## tetragonal Li2MgTiO4 in I-4m2
rigid-ion Morse (force field) results
lowest zone-center optical phonon frequency (negative if imaginary): -118.2 cm⁻¹

## monoclinic InGaAsSb in Cm, (0 1 0) slab, film thickness 4.3 Å
PET-MAD-S 1.6+D3(BJ) (machine-learned potential) results
surface formation energy: 0.54 J m-2

## monoclinic SrAgTaS4 in P21/m, (0 0 1) slab, film thickness 7.7 Å
DFT (PBEsol) results
IP: 5.83 eV

## full-Heusler Co2MnGa, antimony substitutional on gallium (Sb_Ga), sublattice concentration 1/8
DFT (PBEsol) results
ΔE_sub: 0.58 eV

## W3Mo2Ge2Si8 in C2/m, (110) surface, 7.8 Å film
DFT-LDA results
E_vac − EF: 4.56 eV

## rhombohedral Mo2PtAl9 in R3, neutral molybdenum vacancy defect (v_Mo) (next to 12 Al), 48 atoms per supercell
DFT-LDA results
density of electronic states g(E) within roughly 0.4 eV on either side of the Fermi level: 0.451 states/eV per atom

## Mg3Pb3Cu4In4 in C2/m
BEEF-vdW results
density of electronic states g(E) within roughly 0.4 eV on either side of the Fermi level: 0.343 states/eV per atom

## PtAg, slab model of the (10-11) surface, ~9 Å slab cut parallel to {20-21} of the hexagonal parent structure, with Au occupying the outermost Ag sites
DFT (PBEsol) results
E_vac − EF: 5.22 eV

## tetragonal GdSnO in P4/nmm, neutral gadolinium vacancy defect (v_Gd), 24 atoms per supercell
DFT (r2SCAN) results
remark: doubtful
density of electronic states g(E) within roughly 0.4 eV on either side of the Fermi level: 0.294 states/eV per atom

## trigonal Hf2STe3 in P-3m1
MACE-MPA-0+D3(BJ) (machine-learned potential) results
polycrystalline shear modulus in the Voigt-Reuss-Hill approximation: 19.91 GPa
isotropic Young's modulus in the Voigt–Reuss–Hill (VRH) scheme: 47.84 GPa
single-crystal elastic constant C11: 80.45 GPa
single-crystal elastic constant C12: 12.29 GPa
single-crystal elastic constant C13: 10.81 GPa
single-crystal elastic constant C33: 32.74 GPa

## tetragonal Mg2AuIn in P4/mmm, lead substitutional on indium (Pb_In), sublattice concentration 1/8
r2SCAN+SOC results
ΔE_sub: 0.29 eV

## SnGe3Si12 in Cm, neutral Si vacancy (site 3 of 12), 48-atom cell
DFT (PBEsol) results
remark: doubtful: the moment doesn't fit the electron count, so bands are partly filled on this k-mesh
computed gap between the highest occupied and lowest unoccupied levels: 0.000 eV

## monoclinic RuInI6 in C2, free-standing 2D crystal, 1L nanosheet
BEEF-vdW results
remark: doubtful: it includes the strain energy of another functional's geometry
ΔEf: -0.44 eV per atom

## hexagonal K2HfH6 in P-62m, (10-10) slab, film thickness 10.9 Å
DFT (PBEsol) results
IP: 3.98 eV

## hexagonal CaPtAl in P-62m
PET-OMat-S (machine-learned potential) results
mean atomic volume: 20.0 Å^3/atom
experiment: CaPtAl (Pnma): volume = 19.82 Å³/atom (293 K, diffraction)

## monoclinic In4Se3S in Pm, free-standing 2D crystal, N = 2 layers
HSE06+D3 results
mean nearest-neighbour distance: 2.595 Å
thickness between the outermost atoms: 13.87 Å
mean interlayer distance: 8.527 Å

## La2Cr2CSi2 in I4/mmm
hybrid DFT (HSE06) results
density of electronic states g(E) within roughly 0.4 eV on either side of the Fermi level: 0.390 states/eV per atom

## monoclinic Y3Sc4AlN8 in P2, neutral aluminum-on-scandium antisite (Al_Sc) (site 4 of 4), 32 atoms per supercell
evGW0@r2SCAN results
computed max. energy gap near EF: 1.141 eV
computed gap between the highest occupied and lowest unoccupied levels: 1.141 eV

## orthorhombic CaCuO2 in Cmcm
HISS results
remark: doubtful: the k-points may have missed a band edge, or a crossing of bands
density of electronic states g(E) within roughly 0.4 eV on either side of the Fermi level: 0.107 states/eV per atom

## tetragonal VRu3Si2 in P4/mmm, (1 1 0) slab, film thickness 8.2 Å
DFT (PBEsol) results
density of electronic states g(E) within roughly 0.2 eV on either side of the Fermi level: 0.616 states/eV per atom
spin polarisation near the Fermi level: 2.60 %

## alpha-germanium monotelluride, iron substitutional on germanium (Fe_Ge), 12.5% Fe doping
hybrid DFT (HSE06) results
computed gap between the highest occupied and lowest unoccupied levels: 0.387 eV
total magnetic moment per cell: 4 Bohr magnetons
maximum atom-resolved spin moment: 3.529 Bohr magnetons

## tetragonal Sc2BiO2 in I4/mmm
DFT (PBEsol) results
mean atomic volume: 16.7 Å^3/atom

## monoclinic Zr3TiCo2Ni2Ge4 in Pm
DFT (r2SCAN) results
average distance d_avg from Zr to the 16 nearest atoms: 3.028 Å
average distance d_avg from Ti to the 16 nearest atoms: 2.989 Å

## hexagonal Zr2V3Pt in P63/mmc
DFT (PBEsol) results
ΔEf: -0.44 eV per atom